crystal  symmetry  case  theory  volume [Å³/atom]  experimental value
ScSbO3  #12  -  HSE  14.1  -
Co3Al  Pm-3m  -  OFR2  11.0  -
K4ZnSb2  #166  -  PET-MAD-S 1.6 (machine-learned potential)  42.6  -
RbK5P2  P3m1  +0.75% biaxial strain in the (0001) plane  LDA  33.1  -
1T-WS2  #164  -  rVV10  18.6  WS2 (R3m): volume 17.74 Å³/atom (diffraction)
SrPbF6  Fm-3m  -  SCAN+rVV10  22.2  SrPbF6 (P42/mmc): volume 15.20 Å³/atom (diffraction)
BaPd2Ge  #166  -  optB88-vdW  24.3  -
Ca2RhPdGa  #44  -  GAM  22.4  -
half-Heusler NbIrSn  -  -  LDA  19.1  -
Si5CGe4  R3m  -  HSE  19.1  -
InAl3P3Sb  P3m1  -  r2SCANh  23.7  -
MgCN2  #194  -  r²SCAN  10.8  -
GeNbSi2C3Sn  Cm  -  PET-MAD-S 1.6 (machine-learned potential)  15.4  -
Zr3TiS8  #166  -  r²SCAN  22.8  -
Rh2Sn3Pb  #42  -  GGA-PBEsol  19.9  -
MgLa2GeO6  #148  uniaxial strain ∥ [11-20]: +1%  GGA-PBEsol  11.7  -